formula, symmetry, case, measured, theory, remark, cell volume per atom [A^3/atom]
YSc₄GaN₆, No. 156, -, -, DFT-PBEsol, -, 11.4
HgSiSe, No. 156, -, -, DFT (LDA), -, 20.5
NaRuO₃, No. 167, -, -, DFT-r2SCAN, not the ground state, 10.8
In7P2As4Sb, R3m, at 4 GPa, -, GFN1-xTB (tight binding), -, 26.7
Ga₃AlSe₃S, No. 156, (0001)-plane biaxial strain: -0.75%, -, r2SCAN+D3(BJ), -, 23.5
Y₄Sb₃Bi, No. 69, -, -, PET-OMat-S (machine-learned potential), -, 30.4
delafossite AgInO2, R-3m, -, volume 14.63 Å³/atom (diffraction), PET-OMAD-S+D3(BJ) (machine-learned potential), -, 14.4
CSe₂ (carbon diselenide), No. 136, "P = 0.5 GPa, starting from P41212", -, r2SCAN+D3(BJ), -, 28.7